How well do first-principles methods describe C4H2O4N2 (P21/c)?

Volume. Calculations give 9.653 Å³/atom with r2SCAN+D3(BJ)-ATM, 9.44 Å³/atom with r2SCAN+rVV10, 9.579 Å³/atom with r2SCAN+D3(BJ) and 9.728 Å³/atom with rVV10. Measurements give 10.12 Å³/atom (293 K, diffraction).